{"formula": "MgSn2Sb2", "sg": "No. 36", "xc": "r2SCAN+rVV10", "remark": "the crystal is unstable", "exothermicity of the O2 uptake reaction [eV per molecule]": 11.90}
{"formula": "Li2Mn4GeSbN2", "sg": "No. 123", "xc": "DFT-r2SCAN", "mass density [g/cm3]": 5.79, "energy relative to the most stable decomposition products [meV/atom]": 40, "crystal binding energy relative to isolated atoms [eV/atom]": 3.70, "DOS(E_F) [per eV per atom]": 0.27}
{"formula": "MgPdInSb3", "sg": "No. 8", "xc": "r2SCAN+rVV10", "mass density [g/cm3]": 6.59, "energy relative to the most stable decomposition products [meV/atom]": 49, "crystal binding energy relative to isolated atoms [eV/atom]": 3.23, "DOS(E_F) [per eV per atom]": 0.33}
{"formula": "YMgScZrO6", "sg": "No. 146", "xc": "DFT-r2SCAN", "mass density [g/cm3]": 4.66, "crystal binding energy relative to isolated atoms [eV/atom]": 6.85}
{"formula": "LiLa2FeO6", "sg": "No. 148", "xc": "r2SCAN+U", "calculated minimum direct energy gap [eV]": 1.88}
{"formula": "RuIr2O7", "sg": "No. 9", "xc": "r2SCAN+rVV10", "site magnetic moment (max.) [μ_B]": 0.80, "magnetization [T]": 0.00, "abs((N_↑ − N_↓)/(N_↑ + N_↓)) at E_F [%]": 0.00, "energy advantage of parallel spin alignment over the best alternative arrangement [meV per magnetic atom]": -49}
{"formula": "SrSn", "sg": "No. 63", "measured": "volume 34.25 Å³/atom (diffraction)", "xc": "DFT-r2SCAN", "volume [Å^3/atom]": 34.9}
{"formula": "HfN", "sg": "P63/mmc", "measured": "HfN (rock salt, Fm-3m): bulk modulus 306 GPa (from single-crystal elastic constants)", "xc": "DFT-r2SCAN", "incompressibility [GPa]": 277}
{"formula": "Al2VSi2O8", "sg": "No. 147", "xc": "r2SCAN+U", "net spin moment [μB per atom]": 0.00}
{"formula": "FeScTaO5", "sg": "No. 4", "xc": "r2SCAN+U", "mass density [g/cm3]": 5.83}
{"formula": "Nd4Ru2O9", "sg": "P-4", "xc": "DFT-r2SCAN", "incompressibility [GPa]": 128}
{"formula": "AuGeN", "sg": "No. 11", "xc": "DFT-r2SCAN", "mass density [g/cm3]": 10.37, "energy relative to the most stable decomposition products [meV/atom]": 67, "crystal binding energy relative to isolated atoms [eV/atom]": 4.06, "DOS(E_F) [per eV per atom]": 0.15}
{"formula": "Fe3InO6", "sg": "No. 7", "xc": "DFT-r2SCAN", "maximum altermagnetic spin splitting [eV]": 0.18, "mean altermagnetic band splitting [eV]": 0.035, "energy of the lowest non-altermagnetic order relative to the lowest altermagnetic order [meV per magnetic atom]": 17.7}
{"formula": "Ag3GaSiO5", "sg": "No. 15", "xc": "DFT-r2SCAN", "volume [Å^3/atom]": 13.8}
{"formula": "CuIn2GeO6", "sg": "C2/c", "xc": "r2SCAN+rVV10", "volume [Å^3/atom]": 12.2}
{"formula": "Ta2NbO8", "sg": "No. 2", "xc": "DFT-HSE06", "calculated minimum direct energy gap [eV]": 4.35}
{"formula": "CsBi5Fe6O17", "sg": "No. 5", "xc": "DFT-HSE06", "calculated VBM–CBM gap [eV]": 3.01}
{"formula": "TlCuF3", "sg": "I4/mcm", "xc": "DFT-r2SCAN", "net spin moment [μB per atom]": 0.00}
{"formula": "Ti3CoC4", "sg": "No. 65", "xc": "DFT-r2SCAN", "enthalpy of formation [eV/atom]": -0.45}
{"formula": "TeSeO4", "sg": "No. 46", "xc": "DFT-HSE06", "calculated VBM–CBM gap [eV]": 4.19}
{"formula": "breathing pyrochlore CuInCr4S8", "xc": "DFT-r2SCAN", "mass density [g/cm3]": 4.18, "energy relative to the most stable decomposition products [meV/atom]": -42, "crystal binding energy relative to isolated atoms [eV/atom]": 4.11}
{"formula": "SrHgHf2O6", "sg": "No. 63", "xc": "DFT-r2SCAN", "net spin moment [μB per atom]": 0.00}
{"formula": "YWN3", "sg": "No. 61", "case": "no spin", "xc": "DFT-r2SCAN", "enthalpy of formation [eV/atom]": -1.21}
{"formula": "Al3SiBC4", "sg": "No. 160", "xc": "DFT-HSE06", "calculated minimum direct energy gap [eV]": 3.13}
{"formula": "CoNi2P2", "sg": "No. 51", "xc": "the learned potential PET-OMATPES, at its own relaxed structure and not DFT's", "MLIP-relaxed volume [Å^3/atom]": 13.20, "MLIP formation energy (MLIP-relaxed structures) [eV/atom]": -0.375, "machine-learned force field energy above the hull of competing phases at MLFF-optimised geometries [meV/atom]": 136}
{"formula": "Nb2MnAl5", "sg": "No. 115", "case": "double counting: fixed, bands: r2scan, kelvin: 600", "xc": "r2SCAN+DMFT at 600 K with a fixed double counting", "proportion of states on the magnetic ions at the poorer edge of the DMFT band gap, defined as 0 if the gap is absent or set by a broad band [%]": 0.00}
{"formula": "TaCo2As3", "sg": "No. 63", "xc": "r2SCAN+rVV10", "volume [Å^3/atom]": 14.4}
{"formula": "Ti17CrAl6", "sg": "No. 38", "xc": "DFT-r2SCAN", "incompressibility [GPa]": 111}
{"formula": "BaCoInO4", "sg": "No. 19", "xc": "r2SCAN+U", "net spin moment [μB per atom]": 0.00}
{"formula": "Hf3Ta2Ga2Si", "sg": "Cmcm", "xc": "DFT-r2SCAN", "net spin moment [μB per atom]": 0.00}
{"formula": "TbInSb2", "sg": "No. 194", "xc": "r2SCAN+rVV10", "mass density [g/cm3]": 7.26, "energy relative to the most stable decomposition products [meV/atom]": 273, "DOS(E_F) [per eV per atom]": 0.43}
{"formula": "Au2GeMoO6", "sg": "No. 81", "xc": "DFT-r2SCAN", "net spin moment [μB per atom]": 0.00}